First-principles data

We ran HSE06@PBE on Rb2TaNbO6 [Pmm2] (at 20 GPa) and found that its computed E$_g$^dir is 3.762 eV.
When Sc2InAlO6 [R3] (R3 order with 46% unlike pairs) is calculated with DFT (PBE), the V/N is 11.4 A^3/atom.
We ran LAK on rhombohedral Ca$_3$BiPO$_8$ [R3m] and found that its electron effective mass m* is 0.34 m_e.
When trigonal GaAl$_2$Sb$_3$ [P3m1] (+1.6% biaxial strain in the (10-10) plane) is calculated with HSE03, the computed E$_g$^dir is 0.934 eV.
When rhombohedral MoS$_2$ (+1.5% biaxial strain in the (0001) plane) is calculated with rev-vdW-DF2, the computed E$_g$^dir is 1.563 eV.
When orthorhombic TaVN$_2$ [Pmm2] (-2% uniaxial strain along [100]) is calculated with PET-OMAD-S (machine-learned potential), the elastic strain energy is 8.649 meV atom⁻¹ and the uniaxial normal stress (compression negative) is -14.64 GPa.
We ran SCAN on KYSn2O6 [Amm2] (started as Cm) and found that its energy relative to the Amm2 phase is 0.00 meV atom⁻¹.
When Mg4PbSi [R3m] is calculated with MACE-MPA-0 (machine-learned potential), the softest optical mode frequency at q = 0 (negative if unstable) is 59.73 1/cm.
We ran DFT (PBE) on TaRu3 [Pm-3m] and found that its elastic tensor component C$_{44}$ is 177.8 GPa, its Poisson's ratio (Voigt–Reuss–Hill average) is 0.298, its v$_L$ (polycrystal) is 5.864 km s⁻¹, its polycrystalline transverse sound velocity is 3.143 km s⁻¹ and its Θ$_D$ (elastic) is 425.3 K.
We ran PET-OMat-S (machine-learned potential) on CdZn2O3 [Cm] (+2% uniaxial strain along [010], other dimensions held) and found that its elastic strain energy is 2.579 meV atom⁻¹ and its uniaxial normal stress (compression negative) is 2.931 GPa.
When RhCo2Ni [Pmm2] is calculated with r2SCAN+rVV10, the DOS near E$_F$ (about ±0.2 eV) is 0.758 states/eV per atom, the spin polarization near the Fermi level is -57.23 % and the maximum local spin moment is 2.029 μB.
We ran revPBE on NbTi3O8 [C2/m] (-1.2% uniaxial strain along [100]) (remark: doubtful: the run may have ended in a false, metastable or unconverged electronic or spin state) and found that its maximum local spin moment is 0.016 μB.
When β-Si3N4 [P63/m] (+2.25% biaxial strain in the (11-20) plane, other dimensions held) is calculated with SCAN, the electron effective mass m* is 0.50 m_e. When Si3N4 (amorphous) is measured, the electron mass is 0.5 m_e (film, approximate value).
When NaPbZrNbO6 [F-43m] is calculated with DFT-LDA, the theoretical density is 6.516 g/cm³, the avg. NN distance r$_{NN}$ is 2.149 Å, the unit-cell parameter a is 8.042 Å and the average distance from the Pb site to its 12 nearest neighbors is 2.844 Å.
When CoAg [P-6m2] is calculated with SevenNet-0 (machine-learned potential), the V/N is 14.6 A^3/atom.
When CoSn2 [I4/mcm] (+3% biaxial strain in the (001) plane) is calculated with DFT (r2SCAN) (remark: without LO-TO splitting), the highest phonon wavenumber at q = 0 (without LO–TO splitting) is 216 1/cm.
When monoclinic TaVO$_5$ [P2/m] (at 15 GPa) is calculated with hybrid DFT (HSE06), the computed bandgap energy is 2.52 eV.
We ran DFT (PBE) on orthorhombic WNiSi [Amm2] and found that its DOS near E$_F$ (about ±0.4 eV) is 0.609 states/eV per atom.
We ran PBE+D3 on InSe [R3m] (remark: without LO-TO splitting) and found that its highest phonon wavenumber at q = 0 (without LO–TO splitting) is 226 1/cm. In the lab, it shows a highest zone-centre phonon of 227 cm⁻¹ (gamma (layered), Raman).
When orthorhombic AuIn$_4$ [Ccce] (+1.5% biaxial strain in the (001) plane) is calculated with MACE-MPA-0 (machine-learned potential), the V/N is 26.0 A^3/atom.
We ran DFT (PBEsol) on tetragonal NiPt$_6$Si [P4/mmm] and found that its V/N is 14.2 A^3/atom.
When a 2D sheet of ZrSSe is calculated with DFT (r2SCAN) (remark: doubtful), the ionization potential (IP) is 6.21 eV.
We ran GLLB-SC on double perovskite Cs$_2$NaYCl$_6$ and found that its computed bandgap energy is 8.76 eV.
We ran DFT (PBEsol) on orthorhombic HfSi [Cmmm] and found that its softest optical mode frequency at q = 0 (negative if unstable) is 96.65 1/cm.